| Formula | Space group | Functional | Result | measured |
|---|---|---|---|---|
| Eu2AlTaO6 | C2/m | DFT (PBE) | computed E$_{g}$ (direct) 0.16 eV | - |
| VNaTeO$_{6}$ | P2$_{1}$, #4 | DFT (r2SCAN) | ΔE$_{f}$ -1.7 eV atom⁻¹ | - |
| RbCsSe | Pnma, #62 | r2SCAN+rVV10 | V/N 40 Å3/atom | - |
| hexagonal LaBr$_{3}$ | - | hybrid DFT (HSE06) | computed E$_{g}$ (direct) 4.64 eV | band gap 5.9 eV |
| CsC2N3 | C2 | r2SCAN+rVV10 | bulk modulus B$_{0}$ 27 GPa | - |
| TiRh$_{3}$Se$_{6}$ | P$\bar{3}$1c, #163 | the learned potential PET-MAD, at its own relaxed structure and not DFT's | volume V after geometry optimisation with a machine-learned force field 19.88 Å3/atom; MLIP formation energy (MLIP-relaxed structures) -0.745 eV atom⁻¹; MLIP energy above competing phases (MLIP-relaxed structures) -6 meV/atom | - |
| InZrCo$_{2}$ | Fm$\bar{3}$m, #225 | DFT (r2SCAN) | V/N 16 Å3/atom | - |
| LaKS$_{2}$ | R$\bar{3}$m, #166 | HSEsol | ΔE$_{f}$ -2.1 eV atom⁻¹ | - |
| GaPb$_{2}$Br$_{6}$Cl | P1, #1 | DFT (r2SCAN) | ε$_{elec}$ from r2SCAN 4.52 | - |
| NiCuBaO$_{3}$ | P$\bar{1}$, #2 | DFT (r2SCAN) | computed band gap 0.0 eV | - |
| Mn$_{3}$YB$_{2}$ | P6/mmm, #191 | DFT (r2SCAN) | density of states at the Fermi energy 0.58 per eV per atom | - |
| Y2Rh3Sn5 | Ibam | DFT (r2SCAN) | V/N 22 Å3/atom | Y2Rh3Sn5 (Cmc21): volume 20.57 Å³/atom (diffraction) |
| MnCsI$_{3}$ | P6$_{3}$/mmc, #194 | DFT (PBE) | ΔE$_{f}$ -0.9 eV atom⁻¹ | - |
| Sn$_{2}$Sr | Fd$\bar{3}$m, #227 | DFT (PBE) | V/N 94 Å3/atom | - |
| Ti$_{3}$Li$_{10}$Si$_{2}$O$_{15}$ | Cmc2$_{1}$, #36 | DFT (r2SCAN) | V/N 11 Å3/atom | - |
| KAgO2 | Pmmm | r2SCAN+rVV10 | bulk modulus B$_{0}$ 60 GPa | - |